We ran rigid-ion Morse (force field) on tetragonal SrTiO3 in I4/mcm, No. 140 (biaxially strained by +0.75% in the (001) plane) (remark: doubtful: this method may have relaxed the cell to another structure than the given one; without LO-TO splitting) and found that its ω_max(Γ) is 692 1/cm. Measurements on unstrained SrTiO3 (cubic perovskite, Pm-3m) find a highest zone-centre phonon of 544 cm⁻¹ (single crystal, 300 K, infrared ellipsometry).
When ordered Mg0.2Cd0.8Te in I-4m2, No. 119 is calculated with PET-OMat-S (machine-learned potential), the lowest optical phonon frequency at Γ (imaginary shown as negative) is 28.67 1/cm.
We ran GFN1-xTB (tight binding) on BP in P-6m2, No. 187 (biaxially strained by -2% in the (0001) plane) (remark: without LO-TO splitting) and found that its ω_max(Γ) is 1020 1/cm. Experiment gives unstrained BP (zinc blende, F-43m) a highest zone-centre phonon of 794 cm⁻¹ (300 K, Raman scattering).
We ran DFT (r2SCAN) on In2AlBAs4 in Cm (remark: doubtful: the result may have an error that comes from the set-up or the analysis) and found that its average distance from the As site to its first coordination shell is 2.367 Å.
We ran PET-OMat-S (machine-learned potential) on SnSi7 in Pm and found that its volume per atom is 22.1 Å³/atom.
When Mn5C2 in C2/c, No. 15 (biaxially strained by +1.5% in the (001) plane) is calculated with MACE-MPA-0 (machine-learned potential), the volume per atom is 9.2 Å³/atom. When unstrained Mn5C2 (C2/c) is measured, the volume is 9.66 Å³/atom (298 K, diffraction).
When a nanosheet of ordered WS1.5Se0.5 (fixed Ti2S3Se cell) is calculated with DFT (PBE), the computed minimum direct band gap is 1.338 eV.
When Sn4SeSTe2 in P2/m is calculated with DFT (PBEsol), the volume per atom is 27.9 Å³/atom.
We ran optB88-vdW on SiGe in P-6m2 and found that its elastic-constant Debye temperature T_D is 448.3 K.
When InTlNSb in P3m1, No. 156 is calculated with DFT (PBE), the DOS(E_F) is 0.426 states/eV per atom.
We ran DFT (PBE) on LuNiFeO4 in R3m (-3% biaxial strain in the (0001) plane) and found that its max. atomic spin moment m_s is 2.560 Bohr magnetons, its E(ε) − E(0) is 15.44 meV per atom and its mean in-plane stress σ_∥ (positive = tensile) is -7.649 GPa.
When Ti2Nb3CrN6 in P3m1, No. 156 (uniaxial [11-20] strain of +1%) is calculated with DFT (PBEsol), the net magnetization is 0.18 μB/atom.
When ZrTi2N3 in P-3m1, No. 164 (biaxially strained by -3% in the (0001) plane) is calculated with DFT (PBEsol), the density of states N(E) averaged over approximately E_F ± 0.2 eV is 0.357 states/eV per atom, the E(ε) − E(0) is 30.18 meV per atom and the mean in-plane stress σ_∥ (positive = tensile) is -16.17 GPa.
When MnFe3Ni12 in P4/mmm (-0.8% biaxial strain in the (001) plane) is calculated with DFT (PBEsol), the length of lattice vector a is 3.468 Å, the lattice parameter c is 14.10 Å, the ρ_calc is 9.081 g/cm^3, the mean distance to the closest neighbouring atom is 2.451 Å, the shortest Ni–neighbor distance in the first coordination shell is 2.450 Å and the longest Ni–X distance (X = first-shell neighbor) is 2.497 Å.
When ordered Sc0.5Al0.5N in P-6m2, No. 187 is calculated with DFT (PBEsol), the computed energy gap is 1.69 eV.
We ran GLLB-SC on hexagonal InGaO3 and found that its computed energy gap is 3.56 eV. Experiment gives InGaO3 (β-Ga2O3 type, C2/m) a band gap of 3.3 eV (approximate).
When MnCoPd3Ni3 in P-4m2, No. 115 ((001) in-plane biaxial strain of +1%, no out-of-plane cell relaxation) is calculated with DFT (PBEsol), the mean distance to the closest neighbouring atom is 2.596 Å, the shortest Ni–neighbor distance in the first coordination shell is 2.584 Å and the longest Ni–X distance (X = first-shell neighbor) is 2.631 Å.
We ran DFT (PBEsol) on La2CrNiO6 in Fm-3m, No. 225 and found that its density of states N(E) averaged over approximately E_F ± 0.2 eV is 0.638 states/eV per atom, its electron spin polarization in an energy window around E_F is 99.98 % and its max. atomic spin moment m_s is 2.096 Bohr magnetons.
We ran PBEsol0 on ordered Ta1.5Nb0.5O5 in Cm, No. 8 and found that its computed energy gap is 3.98 eV.
We ran DFT (PBE) on LuTiNbAl in Pmm2, No. 25 (fixed LuHfNbAl cell) and found that its density of states N(E) averaged over approximately E_F ± 0.2 eV is 1.370 states/eV per atom and its avg. Fermi velocity v_F is 2.117 10⁵ m/s.
We ran MACE-MPA-0 (machine-learned potential) on YSc2N3 in Cmcm and found that its volume per atom is 12.7 Å³/atom.
When Cs2RbLaCl6 in Fm-3m, No. 225 is calculated with DFT (PBE), the volume per atom is 41.7 Å³/atom.
We ran DFT (PBEsol) on HgMg2Te3 in P3m1, No. 156 and found that its bulk modulus K is 38 GPa.
We ran DFT (PBE) on Ni4AgAuSn2 in P4/mmm, No. 123 ((001) in-plane biaxial strain of +1.5%, no out-of-plane cell relaxation) and found that its density of states N(E) averaged over approximately E_F ± 0.2 eV is 0.586 states/eV per atom, its E(ε) − E(0) is 5.510 meV per atom and its mean in-plane stress σ_∥ (positive = tensile) is 3.894 GPa.